Calculated properties

Compound; Symmetry; Case; Functional; Remark; Result; measured
tetragonal FeLiF4; I41/amd; at 2.5 GPa; mBJ; not the ground state; largest atomic spin magnetic moment 4.308 Bohr magnetons; -
ZnNi3O4; R-3m; +1% biaxial strain in the (0001) plane; vdW-DF; -; largest atomic spin magnetic moment 1.339 Bohr magnetons; -
rhombohedral AlFeLa2O6; R-3; -; GGA-PBEsol; -; largest atomic spin magnetic moment 0.878 Bohr magnetons; -
IrSbFe2O6; Cmc21; -; PBE+U; -; largest atomic spin magnetic moment 3.730 Bohr magnetons; -
YCrO3; Pnma; +3% biaxial strain in the (001) plane; GGA-PBEsol; not the ground state; "largest atomic spin magnetic moment 2.348 Bohr magnetons; energy relative to the unstrained structure 18.87 meV/atom; mean in-plane stress (negative in compression) 9.169 GPa"; unstrained YCrO3 (orthorhombic perovskite, Pnma): ordered moment = 2.45 μB (for Cr, 12 K, neutron powder diffraction)
cubic TiNi4GeO8; F-43m; -; PBE+U; -; largest atomic spin magnetic moment 1.780 Bohr magnetons; -
hexagonal Mn2Sc3Sb3; P63/mcm; -; GGA-PBE; -; largest atomic spin magnetic moment 3.310 Bohr magnetons; -
GdVO4; I41/amd; -2% biaxial strain in the (001) plane; GGA-PBE; -; "largest atomic spin magnetic moment 6.775 Bohr magnetons; energy relative to the unstrained structure 8.439 meV/atom; mean in-plane stress (negative in compression) -4.702 GPa"; -
rhombohedral Co3ZrB2; R-3m; -; GGA-PBE; -; largest atomic spin magnetic moment 0.000 Bohr magnetons; -
CoNiMo2O8; C2/m; -; r²SCAN; -; largest atomic spin magnetic moment 2.690 Bohr magnetons; -
KCrF3; I4/mcm; -; HSE; -; largest atomic spin magnetic moment 3.717 Bohr magnetons; KCrF3 (C2/m): ordered moment = 3.34 μB (for Cr, at 10 K, by neutron diffraction, on a polycrystal)
rhombohedral TiZrNi2O6; R3; -; GGA-PBE; -; largest atomic spin magnetic moment 1.551 Bohr magnetons; -